Calculated properties

formula & space group & case & functional & remark & result & lab value \\
\hline
B2 ZrRu & - & +2.4% biaxial strain in the (001) plane, other dimensions held & DFT-PBEsol & without LO-TO splitting & highest Γ-point phonon frequency 169 1/cm & - \\
Pt2Fe3 & Immm & - & LDA (VWN) & - & total density of states (TDOS) at E$_F$ 0.959 states/eV per atom; degree of spin polarisation around E$_F$ -52.23 %; maximum site-projected spin moment 2.806 Bohr magnetons & - \\
WO3 & Pm-3m & - & DFT (LDA) & - & Poisson's ratio (Voigt–Reuss–Hill average) 0.279; polycrystalline longitudinal sound velocity 7.856 km/s; polycrystalline transverse sound velocity 4.353 km/s; Debye characteristic temperature from elastic data 606.8 K & WO3 (phase not stated): Debye temperature = 380 K (1 to 55 K, calorimetric, heat capacity) \\
Ge1 Hf1 Si3 Ti3 & Pm, monoclinic & - & PET-OMAD-S (machine-learned potential) & - & Voigt–Reuss–Hill shear modulus 87.30 GPa; E$_{Hill}$ 217.1 GPa; Poisson's ratio (Voigt–Reuss–Hill average) 0.243; polycrystalline longitudinal sound velocity 6.305 km/s; polycrystalline transverse sound velocity 3.672 km/s; Debye characteristic temperature from elastic data 487.9 K & - \\
Ba1 N8 Si6 & Imm2, orthorhombic & - & MACE-MPA-0 (machine-learned potential) & - & V/N 12 A^3/atom & - \\
AuCl & - & sheet & DFT-PBE & - & average electron effective mass 2.61 m0 & - \\
tin diiodide (SnI$_2$) & - & sheet & WC & - & theoretical minimum vertical band gap 2.356 eV & - \\
Co1 Cu1 Ni2 & R$\bar{3}$m, rhombohedral & - & PET-OMat-S (machine-learned potential) & - & formation energy 0.0 eV atom⁻¹ & - \\
Ag3 In3 Sb1 Sn1 & Pm, monoclinic & +1.2% biaxial strain in the (010) plane & DFT-r2SCAN & doubtful & D(E) averaged from about 0.2 eV below to about 0.2 eV above E$_F$ 0.354 states/eV per atom & - \\
Li1 Na2 O6 Os2 & R$\bar{3}$, rhombohedral & - & AM05 & - & formation energy -1.3 eV atom⁻¹ & - \\
cesium lithium lanthanum bromide (Cs$_2$LiLaBr$_6$) & Fm$\bar{3}$m, cubic & on the lattice of Cs2LiLaCl6 & PBE0@PBE & - & theoretical minimum vertical band gap 6.152 eV & - \\
gallium(II) sulfide (GaS) & - & sheet, +0.5% uniaxial strain in its plane, at right angles to a shortest lattice vector & DFT-PBE & without LO-TO splitting & highest Γ-point phonon frequency 356 1/cm & - \\
PZT 50/50 (Pb$_2$ZrTiO$_6$) & P4mm, tetragonal & +0.75% uniaxial strain along [100] & DFT-PBEsol & - & strain-induced change in total energy 0.350 meV atom⁻¹; applied uniaxial stress (σ > 0 for tension) 1.202 GPa & - \\
Ga2TeSe & R3m & -1.5% biaxial strain in the (0001) plane & PBEsol+D3 & - & V/N 26 A^3/atom & - \\
C1 N1 Nb1 Ti1 & P3m1, trigonal & - & LDA (VWN) & - & D(E) averaged from about 0.2 eV below to about 0.2 eV above E$_F$ 0.736 states/eV per atom; mean Fermi velocity ⟨v$_F$⟩ 2.472 10⁵ m/s & - \\
Mn1 Pt1 Te2 & Imm2, orthorhombic & - & PET-OMat-S (machine-learned potential) & - & V/N 22 A^3/atom & - \\
C2 Re1 Sc1 & P6$_3$/mmc, hexagonal & - & DFT-PBEsol & - & theoretical electronic band gap 0.0 eV & - \\
Al3 As2 B1 P2 & P3m1, trigonal & - & DFT-PBEsol & - & V/N 19 A^3/atom & - \\
Ba1 O6 Pb1 Sr1 Ti1 & Pmm2, orthorhombic & +2.4% biaxial strain in the (001) plane, other dimensions held & DFT-PBE & - & theoretical minimum vertical band gap 1.132 eV & - \\
HfMoP2 & Imm2 & - & DFT-PBE & - & maximum distance from Hf to its first-shell neighbors 2.619 Å & - \\
B4 V3 & Immm, orthorhombic & -2% biaxial strain in the (010) plane & DFT-r2SCAN & - & unit-cell parameter a 2.910 Å; b lattice parameter 3.065 Å; c lattice constant 12.90 Å; crystallographic density D$_x$ 5.659 g/cm^3; nearest-neighbor distance averaged over all atoms 1.928 Å; smallest first-neighbour distance of boron 1.695 Å & B4 V3 (Immm): a = 2.982, b = 3.06, c = 13.225 Å (295 K, diffraction, on the paper's own axes); unstrained B4 V3 (D7b, Mn3B4 type, Immm): density = 5.44 g/cm³ (X-ray density) \\
Ca2PH & P3m1 & - & DFT-PBEsol & - & theoretical minimum vertical band gap 1.626 eV & - \\
Cr1 F12 K4 Pt1 & R$\bar{3}$m, rhombohedral & - & DFT-PBE & doubtful & D(E) averaged from about 0.4 eV below to about 0.4 eV above E$_F$ 0.217 states/eV per atom & - \\
O6 Si2 Sn1 & C222, orthorhombic & - & PET-OMat-S (machine-learned potential) & - & V/N 17 A^3/atom & - \\